Calculated properties

With rev-vdW-DF2, we obtain for SnTe (space group #194) a ρ of 6.239 g/cc, an average nearest-neighbor distance of 3.207 Å, a lattice parameter a of 4.382 Å, a c of 7.886 Å and a shortest Sn nearest-neighbor distance of 3.207 Å. Experiment gives SnTe (Fm-3m) a density of 6.15 g/cm³ (solid at the melting point). Calculations on O6RuSr2Zr (space group #25) with DFT (PBE) yield a ρ of 5.676 g/cc, an average nearest-neighbor distance of 2.176 Å, a lattice parameter a of 4.083 Å, a lattice constant b of 8.135 Å, a c of 4.083 Å and an average distance from the Ru site to its 5 nearest neighbors of 2.015 Å. With DFT-LDA, we obtain for CaCo2O4 (space group #227) a ρ of 5.175 g/cc, an average nearest-neighbor distance of 1.935 Å, a lattice parameter a of 8.290 Å and a shortest Co nearest-neighbor distance of 1.905 Å. Calculations on C5Ge (space group #156) with r2SCAN meta-GGA yield a ρ of 4.776 g/cc, an average nearest-neighbor distance of 1.594 Å, a lattice parameter a of 2.780 Å, a c of 6.891 Å and an average distance from the Ge site to its 4 nearest neighbors of 1.858 Å. Calculations on AuLi2 (space group #160) with DFT (PBE) yield a ρ of 6.742 g/cc, an average nearest-neighbor distance of 2.692 Å, a lattice parameter a of 2.995 Å, a c of 20.05 Å and an average distance from the Au site to its 12 nearest neighbors of 2.844 Å. With DFT-LDA, we obtain for BRe2 (space group #140) a ρ of 18.99 g/cc, an average nearest-neighbor distance of 2.305 Å, a lattice parameter a of 5.447 Å, a c of 4.518 Å and an average distance from the Re site to its 15 nearest neighbors of 2.675 Å. Calculations on Al2Co3Pt3 (space group #69) ((001)-layered antiferromagnetic order) with DFT (PBEsol) yield a ρ of 13.18 g/cc and an average nearest-neighbor distance of 2.589 Å. With DFT (PBEsol), we obtain for CaO2Zn (space group #141) a ρ of 4.889 g/cc, an average nearest-neighbor distance of 2.072 Å, a lattice parameter a of 4.659 Å, a c of 8.604 Å and an average distance from the Ca site to its 6 nearest neighbors of 2.327 Å. With DFT (PBE), we obtain for Mn3Ge (space group Pm-3m) a ρ of 8.126 g/cc, an average nearest-neighbor distance of 2.579 Å, a lattice parameter a of 3.647 Å and an average distance from the Mn site to its 12 nearest neighbors of 2.579 Å. When it is measured, a = 3.802 Å (powder, X-ray Rietveld refinement). Calculations on S5V2 (space group #65) (initial symmetry P2/m) with DFT (PBE) yield a ρ of 2.813 g/cc, an average nearest-neighbor distance of 2.274 Å, a lattice parameter a of 4.628 Å, a lattice constant b of 14.79 Å, a c of 4.525 Å and a shortest V nearest-neighbor distance of 2.215 Å. In experiments on S5V2 (phase not stated), the density is 3 g/cm³ (288 to 298 K). Calculations on rhombohedral GaLaO3 with DFT (PBE) yield a ρ of 6.992 g/cc, an average nearest-neighbor distance of 2.087 Å, a lattice parameter a of 5.600 Å, a c of 13.46 Å and an average distance from the La site to its 3 nearest neighbors of 2.408 Å. When GaLaO3 (R-3c) is measured, a = 5.543, c = 13.433 Å (diffraction). When GaLaO3 (perovskite, Pnma) is measured, the density is 7.208 g/cm³ (from unit-cell volume). Calculations on La2O6W (space group #121) with DFT (PBE) yield a ρ of 6.083 g/cc, an average nearest-neighbor distance of 2.082 Å, a lattice parameter a of 4.319 Å, a c of 16.32 Å and an average distance from the W site to its 4 nearest neighbors of 1.797 Å. With DFT (PBE), we obtain for Ti (space group Fm-3m) a ρ of 4.584 g/cc, an average nearest-neighbor distance of 2.905 Å, a lattice parameter a of 4.109 Å and an average distance from the Ti site to its 12 nearest neighbors of 2.905 Å. Measurements on Ti (P63/mmc) find a density of 4.5 g/cm³ (298 K). Measurements on Ti (fcc, Fm-3m) find a = 4.02 Å (film, nanostructure, nanocrystalline, initial growth stage, ion-beam sputtered). Calculations on AlGaN3Sc (space group #44) with DFT (PBEsol) yield a ρ of 5.229 g/cc, an average nearest-neighbor distance of 2.068 Å, a lattice parameter a of 3.001 Å, a lattice constant b of 4.342 Å, a c of 8.953 Å and an average distance from the Ga site to its 6 nearest neighbors of 2.136 Å. Calculations on FeNbSb (space group #216) with DFT (PBE) yield a ρ of 8.518 g/cc, an average nearest-neighbor distance of 2.578 Å, a lattice parameter a of 5.953 Å and an average distance from the Nb site to its 4 nearest neighbors of 2.578 Å. When it is measured, a = 5.95 Å (half-Heusler). Calculations on Ir3Li4O8Ta (space group #166) with DFT (PBEsol) yield a ρ of 9.648 g/cc, an average nearest-neighbor distance of 2.068 Å, a lattice parameter a of 6.015 Å, a c of 15.05 Å and an average distance from the Ir site to its 6 nearest neighbors of 2.168 Å. With DFT (PBEsol), we obtain for O12ReTeW2 (space group #47) a ρ of 6.568 g/cc, an average nearest-neighbor distance of 1.888 Å, a lattice parameter a of 3.802 Å, a lattice constant b of 7.608 Å, a c of 7.634 Å and an average distance from the Re site to its 6 nearest neighbors of 1.880 Å. Calculations on Ru6Si4SrTi (space group #191) with DFT (PBEsol) yield a ρ of 7.561 g/cc, an average nearest-neighbor distance of 2.513 Å, a lattice parameter a of 5.454 Å, a c of 7.284 Å and an average distance from the Ti site to its 20 nearest neighbors of 3.261 Å. With rev-vdW-DF2, we obtain for ordered Sn0.4Si0.6C (space group #160) a ρ of 4.757 g/cc, an average nearest-neighbor distance of 1.873 Å, a lattice parameter a of 3.093 Å, a c of 48.24 Å and an average distance from the Sn site to its first coordination shell of 2.117 Å. Calculations on K4SrSe2I2 (space group P4/mmm) with DFT (PBEsol) yield a ρ of 2.671 g/cc, an average nearest-neighbor distance of 3.183 Å, a lattice parameter a of 5.879 Å, a c of 11.79 Å and an average distance from the K site to its 2 nearest neighbors of 3.058 Å. Calculations on MoZrN2 (space group P-6m2) with DFT (PBE) yield a ρ of 8.112 g/cc, an average nearest-neighbor distance of 2.197 Å, a lattice parameter a of 3.001 Å and an average distance from the Mo site to its 6 nearest neighbors of 2.156 Å. With rev-vdW-DF2, we obtain for F2Ge (space group #136) a ρ of 3.866 g/cc, an average nearest-neighbor distance of 2.217 Å, a lattice parameter a of 5.168 Å, a c of 3.559 Å and a shortest Ge nearest-neighbor distance of 2.217 Å. When F2Ge (orthorhombic, P212121) is measured, the density is 3.64 g/cm³ (298 K). With DFT-LDA, we obtain for BiMgMn2Sb (space group #156) a ρ of 7.988 g/cc, an average nearest-neighbor distance of 2.564 Å, a lattice parameter a of 3.522 Å, a c of 8.996 Å and an average distance from the Mg site to its 6 nearest neighbors of 3.046 Å. With DFT (PBEsol), we obtain for GeN4SiTi (space group #8) a ρ of 5.022 g/cc, an average nearest-neighbor distance of 1.865 Å, a lattice parameter a of 10.01 Å, a lattice constant b of 5.711 Å, a c of 5.783 Å and an angle between the a and c axes of the conventional cell of 125.0 deg. Calculations on BCo3 (space group #164) with DFT (PBE) yield a ρ of 8.145 g/cc, an average nearest-neighbor distance of 2.128 Å, a lattice parameter a of 2.562 Å, a c of 6.730 Å and an average distance from the B site to its 12 nearest neighbors of 2.283 Å. In experiments on BCo3 (Pnma), the density is 8.131 g/cm³ (X-ray). Calculations on AlTa (space group #65) with r2SCAN meta-GGA yield a ρ of 10.40 g/cc, an average nearest-neighbor distance of 2.785 Å, a lattice parameter a of 4.052 Å, a lattice constant b of 12.86 Å and a c of 3.820 Å. Calculations on SSe3TiW (space group #156) with PBE+D3(BJ) yield a ρ of 7.025 g/cc, an average nearest-neighbor distance of 2.499 Å, a lattice parameter a of 3.314 Å, a c of 12.44 Å and an average distance from the Ti site to its 6 nearest neighbors of 2.528 Å. Calculations on P2Zn3 (space group #206) (+1% (001) biaxial strain) with DFT (PBE) yield a ρ of 4.508 g/cc, an average nearest-neighbor distance of 2.385 Å, a shortest Zn–X distance (X in the first shell) of 2.370 Å, a first-shell Zn bond distance (max.) of 2.732 Å and a lattice strain Δd/d_0 of the (001) planes of -0.968 %. When unstrained P2Zn3 (tetragonal, P42/nmc) is measured, the density is 4.55 g/cm³ (286 K). With DFT (PBEsol), we obtain for SrLi (space group Pm-3m) a ρ of 2.128 g/cc, an average nearest-neighbor distance of 3.633 Å, a lattice parameter a of 4.195 Å and an average distance from the Li site to its 8 nearest neighbors of 3.633 Å. Calculations on ordered Mg0.75Hg0.25F2 (space group #47) with DFT (PBEsol) yield a ρ of 4.691 g/cc, an average nearest-neighbor distance of 2.017 Å, a lattice parameter a of 3.154 Å, a lattice constant b of 6.863 Å, a c of 6.958 Å and an average distance from the Hg site to its 6 nearest neighbors of 2.239 Å. Calculations on AuCuGa2Se4 (space group #82) with r2SCAN meta-GGA yield a ρ of 6.418 g/cc, an average nearest-neighbor distance of 2.446 Å, a lattice parameter a of 5.750 Å, a c of 11.21 Å and an average distance from the Au site to its 4 nearest neighbors of 2.587 Å. Calculations on O6PbRuSr2 (space group #123) with DFT (PBE) yield a ρ of 6.624 g/cc, an average nearest-neighbor distance of 2.185 Å, a lattice parameter a of 4.166 Å, a c of 8.371 Å and an average distance from the Pb site to its 6 nearest neighbors of 2.144 Å.